First-principles data

* AgAl₃ (space group #123), Si-for-Al substitution (next to 4 Ag and 8 Al), under -1% of biaxial strain in the (001) plane, 4.17% Si: LDA density of states within about 0.4 eV of the Fermi energy 0.313 states/eV per atom
* AgCu (space group #129): r²SCAN density of states within about 0.2 eV of the Fermi energy 0.270 states/eV per atom, Fermi-surface average of vF 11.30 10⁵ m/s
* GeSi₅ (space group #156), (112̄0) surface, 7.8 Å film, hydrogen-capped: PBE centre-to-centre vertical distance between the film's highest and lowest atoms other than hydrogen 5.893 Å, minimum pair distance r_min (H atoms omitted) 2.353 Å
* InGaPAs (space group P3m1), Hg substituting for In (next to 3 As and 1 P), 1 in 8: PBEsol unit-cell parameter a 4.039 Å, unit-cell edge length c 13.53 Å, mean dopant–neighbour distance over the 4 closest atoms 2.562 Å, relative change in mean atomic volume -0.549 %
* FeNiB2, (010) film, about 9 Å thick (on the ordered crystal's own axes), with Mn for the outermost Fe: PBEsol net spin moment 0.1 Bohr magnetons per atom
* Al2PAs (space group P3m1), neutral As vacancy, 36-atom cell: PBE+rVV10L (remark: doubtful) total magnetic moment per cell 0.249 μB, largest local spin magnetic moment μ_spin 0.013 μB
* wurtzite AlP (space group P63mc), (11-20) surface, 3.9 Å film: LDA IP 5.9 eV
* In₄GaSb₃P₂ (space group #44): PBE (remark: doubtful: it includes the strain energy of another functional's geometry) mixing enthalpy with respect to Imm2 In₄GaP₅ and Imm2 In₄GaSb₅ 28.13 meV per atom
* In (space group #139), (001) surface, 20.2 Å film: PBEsol vacuum work function 4.1 eV [experiment: In (I4/mmm): work function = 4.12 eV]
* MoPt2-type VPt₂, (110) surface, 8.9 Å film: PBE density of states within about 0.2 eV of the Fermi energy 1.203 states/eV per atom
* NbVO₅ (space group #8), (010) surface, 7.4 Å film: HSE03 IP 7.9 eV
* GeSi₉ (space group #8), P-for-Si substitution (site 3 of 9), 1 in 27: LDA calculated maximum bandgap in the neighbourhood of the Fermi energy 0.537 eV, calculated ε(lowest unoccupied) − ε(highest occupied) 0.000 eV
* TaNbCS (space group #44), (010) surface, 4.7 Å film: PBEsol mean nearest-neighbour (NN) spacing 2.234 Å, vertical distance between the film's topmost and bottommost nuclei 3.188 Å, shortest interatomic distance 2.084 Å
* W₂P₃N (space group #8): PET-OMat-S (machine-learned potential) VRH shear modulus G 86.19 GPa, VRH Young's modulus 221.6 GPa, maximum zone-centre phonon frequency ω_max of the modelled cell 647.3 cm⁻¹, mixing enthalpy with respect to P6̄m2 WN₂ and P6̄m2 WP₂ 125.5 meV per atom, Poisson's ratio (Voigt–Reuss–Hill average) 0.286, polycrystalline P-wave velocity 5.667 km s⁻¹
* marcasite FeTe₂ (space group #58), (001) surface, 9.6 Å film: RPBE (remark: doubtful) calculated Eg 0.0 eV [experiment: bulk FeTe2 (Pnnm): band gap = 0.35 eV (electrical transport)]
* Sc₂InGaO₆ (space group #164), (101̄0) surface, 8.7 Å film: rSCAN (remark: doubtful: it includes the strain energy of another functional's geometry) surface energy γ 1.0 J m-2
* CdCl2-type NiCl2 (space group R-3m), sheet, 3 layers: rev-vdW-DF2 cleavage energy Ecl 0.2 J m-2
* orthorhombic PdSe₂, (100) surface, 6.3 Å film: PBE surface energy γ 0.2 J m-2
* InSe (space group #160): LDA calculated Eg 0.2 eV [experiment: band gap = 1.32 eV (rhombohedral, indirect)]
* Li₃Sb (space group #194), (112̄0) surface, 6.8 Å film: LDA mean nearest-neighbour (NN) spacing 2.606 Å, vertical distance between the film's topmost and bottommost nuclei 4.637 Å, shortest interatomic distance 2.551 Å
* Ga₃Al₂P₅ (space group #8), neutral Al-on-Ga antisite (site 1 of 3), 30-atom cell: PBEsol mean outward displacement of first-shell atoms from the defect site 0.006 Å, max. displacement of host atoms 0.007 Å
* rutile IrO₂, (001) surface, 7.9 Å film: PBE (remark: doubtful: it includes the strain energy of another functional's geometry) surface energy γ 2.5 J m-2
* InAl₂N₃ (space group #156), (112̄0) surface, 8.1 Å film: HSE06@PBE E_vac − E_CBM 3.9 eV
* ZrTiN₂ (space group #166), W-for-Zr substitution, 25% W: PBEsol unit-cell parameter a 3.078 Å, unit-cell edge length c 30.19 Å, mean dopant–neighbour distance over the 6 closest atoms 2.158 Å, relative change in mean atomic volume -2.356 %